Simulation summary

compound & space group & system & method & remark & result & lab value \\
\hline
Ni$_5$AuIn$_9$ & P31m & - & PET-OMat-S (machine-learned potential) & - & C44 41.70 GPa; Voigt-Reuss-Hill Poisson ratio ν$_{VRH}$ 0.306; longitudinal wave velocity of the polycrystalline aggregate 3.951 km/s; aggregate shear-wave velocity V$_S$ 2.090 km/s; elastic Debye temperature θ$_D$ 260.8 K & - \\
Cr4Mg & I4/m & - & r2SCAN & doubtful: the reference from which the result counts may be unsound & formation enthalpy 0.6 eV/atom & - \\
MgMoN2 & P63/mmc & - & PBEsol & - & volume per atom 10 Å³/atom & volume = 9.68 Å³/atom (298 K, diffraction) \\
cyclohexasulfur (S) & - & biaxially strained by +1.5% in the (0001) plane & HSE06+D3 & doubtful & CBM effective mass 1.28 m₀ & - \\
ordered Sr$_{0.5}$Ca$_{1.5}$CoAgN & Fmmm & - & PBEsol & - & G$_H$ 43.48 GPa; Hill-averaged Young's modulus 110.3 GPa; Voigt-Reuss-Hill Poisson ratio ν$_{VRH}$ 0.268; longitudinal wave velocity of the polycrystalline aggregate 5.144 km/s; aggregate shear-wave velocity V$_S$ 2.895 km/s; elastic Debye temperature θ$_D$ 364.4 K & - \\
Sc2Ir3PdSi4 & P-4m2 & - & PBEsol & - & bulk modulus K 187 GPa & - \\
Pd$_2$Au$_2$In$_3$Sn & Pmm2 & - & PBEsol & - & density ρ 11.49 g/cm^3; average nearest-neighbor distance 2.766 Å; a-axis lattice constant 3.393 Å; b 4.306 Å; cell length c 10.58 Å; mean distance d$_{avg}$ of the 9 nearest atoms from the Pd site 2.813 Å & - \\
Bi$_3$TeS$_2$ & P$\bar{3}$m1 & - & r2SCAN+D3(BJ) & - & formation enthalpy -0.3 eV/atom & - \\
ScNi$_4$Zn & F$\bar{4}$3m & - & r2SCAN & - & formation enthalpy -0.4 eV/atom & - \\
C30H32N2O2 & P-1 & at 4 GPa & HSE06+D3(BJ) & doubtful: the cell isn't fully relaxed & volume per atom 7 Å³/atom & C30H32N2O2 (P-1) at ambient pressure: volume = 9.14 Å³/atom (293 K, diffraction) \\
SnS$_2$ & R$\bar{3}$m & - & vdW-DF-cx & - & volume per atom 23 Å³/atom & - \\
InGa$_6$As$_6$Sb & R3m & pressure: 6 GPa & PBEsol & - & volume per atom 22 Å³/atom & - \\